DFT results

CFe4SnTi2 (P4/mmm, tetragonal) (at p = 12 GPa) was studied in PET-OMat-S (machine-learned potential), where its volume equals 11.3 Å³/atom. Pb2SSe (R-3m) (started as R-3m) was studied in BLYP, where its calculated band gap equals 0.82 eV. Measurements on PbS0.5Se0.5 (alloy, Fm-3m) find a band gap of 0.33 eV (300 K). Within PET-MAD-S 1.6 (machine-learned potential), Al2InN5Sc2 (R-3m, rhombohedral) (biaxially strained by -3.6% in the (11-20) plane) is found to have an energy relative to the unstrained cell of 44.88 meV/atom and a mean in-plane stress, positive in tension of -20.57 GPa. Within r²SCAN, TiCoGe (P-62m) is found to have a density of states within about 0.2 eV of the Fermi level of 0.607 states/eV per atom, a spin polarisation near the Fermi level of 17.76 % and a largest spin moment on one atom of 0.547 μB. simple cubic arsenic was studied in r2SCAN+rVV10, where its mean Fermi velocity equals 16.86 10⁵ m/s. Within PET-OMat-S (machine-learned potential), AlGaNSb (P3m1, trigonal) (remark: without LO-TO splitting) is found to have a highest zone-center phonon of 732 cm-1. Within GGA-PBE, HfO6Sr2Zr (P4/mmm, tetragonal) (remark: doubtful) is found to have a hole mass (harmonic mean over directions) of 1.300 m_e. Within r²SCAN, CuLi2Sb (Fm-3m, cubic) (remark: doubtful; without LO-TO splitting) is found to have a highest zone-center phonon of 345 cm-1. Within LDA, SnSiO4 (Cmmm) is found to have a volume of 9.7 Å³/atom. Within r2SCAN+rVV10, FeZn13 (C2/m) (+0.5% biaxial strain in the (001) plane) is found to have a density of states within about 0.4 eV of the Fermi level of 0.285 states/eV per atom. C5Hf2Mo3 (R-3m, rhombohedral) (biaxially strained by +3% in the (0001) plane) was studied in PET-MAD-S 1.6 (machine-learned potential), where its volume equals 11.5 Å³/atom. ScGaO3 (R32) was studied in r²SCAN, where its formation energy equals -2.91 eV/atom. GeO6Si2 (C222, orthorhombic) (-0.8% [001] uniaxial strain) was studied in PET-OMat-S (machine-learned potential), where its volume equals 14.9 Å³/atom. Within LDA, Al2CuPt (P4/mmm, tetragonal) is found to have a volume of 13.4 Å³/atom. Within PET-MAD-S 1.6 (machine-learned potential), STeZn2 (P3m1, trigonal) (at p = 1.5 GPa) is found to have a volume of 23.4 Å³/atom. Within LDA, Ge2N2O (Cmc21, orthorhombic) (biaxially strained by +2% in the (100) plane) is found to have a hole mass (harmonic mean over directions) of 1.401 m_e, an energy relative to the unstrained cell of 5.942 meV/atom and a mean in-plane stress, positive in tension of 3.556 GPa. Within MACE-MPA-0 (machine-learned potential), GaInPSb (Pmm2, orthorhombic) is found to have a formation energy of -0.18 eV/atom. Within revPBE, CoO2Pt (R-3m, rhombohedral) (remark: doubtful) is found to have a density of states within about 0.2 eV of the Fermi level of 0.157 states/eV per atom and a mean Fermi velocity of 6.437 10⁵ m/s. Hf2N5Ta3 (Amm2, orthorhombic) was studied in r²SCAN, where its volume equals 11.2 Å³/atom. Within rev-vdW-DF2, chlorine trifluoride (Cmc21, orthorhombic) is found to have a density of 2.524 g/cm³, a mean distance to the nearest neighbour of 1.720 Å, a lattice constant c of 6.188 Å and a mean distance from the Cl site to its 2 nearest neighbours of 1.689 Å. Experimentally, ClF3 (solid, Pnma) has a density of 2.53 g/cm³ (153 K). GaInNSb (P3m1, trigonal) (biaxially strained by +1% in the (0001) plane) was studied in LDA (remark: doubtful), where its mean Fermi velocity equals 4.115 10⁵ m/s. GeO8SnZr2 (Cmm2, orthorhombic) was studied in GGA-PBEsol, where its volume equals 11.8 Å³/atom. CoGe2IrMn2 (P-6m2, hexagonal) was studied in r²SCAN, where its magnetic moment equals 1.34 μB/atom. Cu2Ru2AsSb (P4mm) (on the lattice of Cu2Fe2AsSb) was studied in GGA-PBE, where its density of states within about 0.2 eV of the Fermi level equals 0.508 states/eV per atom.